GGA-PBEsol gives Al3GaS2Se4 (P1) (remark: doubtful: it relaxed to a cell whose proportions differ from the given one's by over 8%) a formation enthalpy of -0.80 eV atom⁻¹. r²SCAN gives neutral V_P (site 2 of 6) in In4GaAlP6 (P3m1) (48 atoms per supercell, pure elements as reference) (remark: doubtful) an E_f of 2.71 eV. GGA-PBEsol gives a (11-20)-oriented surface of CsClF6 (R-3) (d_slab = 11.8 Å) a theoretical smallest valence-to-conduction band gap at the same k-point of 3.284 eV. PET-OMat-S (machine-learned potential) gives Cd substituting for In in CuInBrI3 (P1) (1 in 5) a substitutional energy of 0.37 eV. BEEF-vdW predicts that a (11-20)-oriented surface of Tl2MnSnCl6 (R-3) (d_slab = 14.8 Å) (remark: not the ground state) has a largest atomic spin magnetic moment of 4.442 μB. PET-OMat-S (machine-learned potential) gives Hf2NiSi2 (P4/mbm) a B_0 of 156 GPa. r²SCAN predicts that AgGaP2Se6 (C2) has an onset energy of strong light absorption (abs. coeff. 10/μm) of 2.396 eV, a reflectance R at λ = 589 nm of 29.63 %, a refractive index n (λ = 589 nm) of 3.369, an optical constant k at λ = 589 nm of 0.247, a refractive index n (λ = 193 nm) of 2.511 and an optical constant k at λ = 193 nm of 1.772. HSE gives Sc2HfIr9 (P4/mmm) a density of states within about 0.4 eV of the Fermi energy of 0.666 states/eV per atom. OFR2 gives WV2O5N (Cmm2) (close pair) (remark: doubtful: it includes the strain energy of another functional's geometry) an E_int of the pair (< 0 for attraction) of 0.047 eV. HSE12s predicts that a (100)-oriented surface of α-Sr2VO4 (I4/mmm) (d_slab = 3.8 Å) has a magnetic moment of 0.14 μB per atom. HSE12 gives Sb_Fe (6-fold site) in Fe3O4 (I41/amd) (site fraction 1/12) a cell spin magnetic moment of 49 μB and a largest atomic spin magnetic moment of 4.218 μB. HSE gives the (100) surface of GaAl4N5 (I-4) (3.5 Å film) an ionization potential (IP) of 6.16 eV. PET-MAD-S 1.6 (machine-learned potential) predicts that TaRh2Ga (P4/mmm) has a VRH shear modulus G of 91.91 GPa, an isotropic Young's modulus in the Voigt–Reuss–Hill (VRH) scheme of 240.0 GPa, a C11 of 339.9 GPa, a C12 of 113.8 GPa, a C13 of 157.8 GPa and a C33 of 313.9 GPa. r²SCAN predicts that a (100)-oriented surface of MgCd2SSe2 (Cmc21) (d_slab = 12.6 Å) has an electron affinity (EA) of 4.07 eV. rMGGAC predicts that a neutral N interstitial in VIr7 (Fm-3m) (32-atom cell) has a density of states within about 0.4 eV of the Fermi energy of 0.725 states/eV per atom. GGA-PBEsol gives a (010)-oriented surface of Ti6C5O (C2/m) (d_slab = 9.1 Å) a density of states within about 0.2 eV of the Fermi energy of 0.480 states/eV per atom. GGA-PBEsol predicts that La_Sc (site 1 of 2) in Sc4InSnC2 (P-6m2) (site fraction 1/16) has a substitutional energy of 1.88 eV. r2SCAN+D3(BJ) gives a two-dimensional (2D) nanosheet of CaSn2S5 (Pmmn) (number of layers: 2) a mean NN distance of 2.427 Å, a thickness t measured between outermost atomic centres of 15.22 Å and a mean interlayer spacing ⟨d⟩ of 8.738 Å. GGA-PBEsol predicts that Te_I (next to 3 K, 2 Na and 1 Tl) in K2NaTlI4 (P2/m) (site fraction 1/16) has a theoretical max. energy gap near E_F of 2.441 eV and a theoretical E_gap (HOMO-LUMO) of 0.294 eV. HISS gives Sn_Mn in CaMnF5 (C2/c) (site fraction 1/4) (remark: not the ground state; doubtful) a theoretical max. energy gap near E_F of 2.947 eV. r²SCAN gives the (100) surface of Ag2In (Pnma) (11.9 Å film) (remark: doubtful) a density of states within about 0.2 eV of the Fermi energy of 0.354 states/eV per atom. PET-MAD-S 1.6 (machine-learned potential) predicts that a (100)-oriented surface of NaBaAgSnSe4 (I-4) (d_slab = 3.7 Å) has an E_surf of 0.29 J/m2. WC gives Y2RhSi2 (C2/m) a theoretical bandgap of 0.00 eV. OFR2 predicts that La_Ba in BaMg2Si2 (I4/mmm) (site fraction 1/5) has a density of states within about 0.4 eV of the Fermi energy of 0.339 states/eV per atom. GGA-PBEsol predicts that LaNi2Zn5 (Immm) has a Debye temperature Θ_D from the average sound velocity of 257.1 K. r²SCAN predicts that Sn_Ga (site 1 of 2) in Ga4Al3P7 (Imm2) (site fraction 1/8) has a substitutional energy of 2.02 eV. r²SCAN predicts that TaNb2W2Mo (Cmmm) has a density of states within about 0.2 eV of the Fermi energy of 0.693 states/eV per atom. In experiments on bulk TiO2 (anatase, I41/amd), the smallest direct gap is 3.98 eV (experiment quoted from earlier work). GGA-PBEsol predicts that a (110)-oriented surface of anatase TiO2 (I41/amd) (d_slab = 6.7 Å) has a theoretical smallest valence-to-conduction band gap at the same k-point of 2.230 eV. GGA-PBEsol predicts that a (010)-oriented surface of Au4Cu5Zn (C2/m) (d_slab = 7.7 Å) has an E_surf of 1.46 J/m2. BEEF-vdW gives the (100) surface of MgZn4Se5 (I-4) (18.0 Å film) an electron affinity (EA) of 4.83 eV. r²SCAN gives CaIn2Te2S2 (C2) (remark: doubtful: the cell and its end members may not have kept one structure) a ΔE_mix vs. I422 CaIn2Te4 and I422 CaIn2S4 of 36.18 meV/atom. PET-OMat-S+D3(BJ) (machine-learned potential) predicts that neutral V_S (site 1 of 3) in TiSn3S6Se2 (P-3m1) (36 atoms per supercell, pure elements as reference) has an E_f of 1.73 eV.